Calculated properties

Compound  Symmetry  System  Method  Remark  Result  measured
SrZn2N2  P-3m1  (11-20) surface, 5.4 Å film  PBE+D3  doubtful: the gap is so narrow that the bands may be crossed or inverted  calculated band gap 0.07 eV  bulk SrZn2N2 (P-3m1): band gap = 1.6 eV (powder)
CdI2-type platinum(IV) selenide  -  isolated sheet, 1 monolayer  PBE  -  electron affinity 4.16 eV  -